Simulation summary

ferroelectric sodium nitrite, +0.5% biaxial strain in the (010) plane | LDA | volume: 12.1 Å³/atom [measured: unstrained NaNO2 (Imm2): volume = 13.83 Å³/atom (diffraction)]
Ga$_2$PN in P$\bar{4}$m2, tetragonal | LDA | volume: 15.4 Å³/atom
NbFeAs in F$\bar{4}$3m, cubic | PBEsol | volume: 14.9 Å³/atom
rock-salt YS in Fm-3m, at 1 GPa | r2SCAN | volume: 20.9 Å³/atom [measured: YS (Fm-3m) at ambient pressure: volume = 20.65 Å³/atom (diffraction)]
Ru$_2$MoNi in P$\bar{6}$m2, hexagonal | PBEsol | volume: 13.2 Å³/atom
Pd in Fm-3m | LDA | volume: 14.1 Å³/atom [measured: volume = 14.71 Å³/atom (diffraction)]
rock-salt hafnium mononitride, +1.6% uniaxial strain along [110] | r2SCAN | volume: 11.7 Å³/atom [measured: unstrained HfN (Fm-3m): volume = 11.53 Å³/atom (diffraction)]
zinc-blende AlAs in F-43m | RPBE+D3 | volume: 23.2 Å³/atom [measured: volume = 22.67 Å³/atom (diffraction)]
villiaumite (sodium fluoride) | PBEsol | volume: 12.4 Å³/atom [measured: volume = 12.44 Å³/atom (303 K, diffraction)]
NbRu$_2$Ti in Fm$\bar{3}$m, cubic | LDA | volume: 14.5 Å³/atom
SrRh2P2 in I4/mmm | r2SCAN | volume: 18.4 Å³/atom
cubic antiperovskite potassium auride oxide | r2SCAN | volume: 28.6 Å³/atom [measured: volume = 28.78 Å³/atom (diffraction)]
metallic lithium in Im$\bar{3}$m, cubic | LDA | volume: 18.5 Å³/atom [measured: volume = 21.61 Å³/atom (293 K, diffraction)]
Be in P63/mmc, at 6 GPa | PBE | volume: 7.6 Å³/atom [measured: Be (P63/mmc) at ambient pressure: volume = 8.11 Å³/atom (diffraction)]
Ta in Im-3m, +1% biaxial strain in the (001) plane | PBEsol | volume: 17.8 Å³/atom [measured: unstrained Ta (Im-3m): volume = 18.06 Å³/atom (diffraction)]
Al$_2$GaN$_3$ in I4/mmm, tetragonal | PBEsol | volume: 8.7 Å³/atom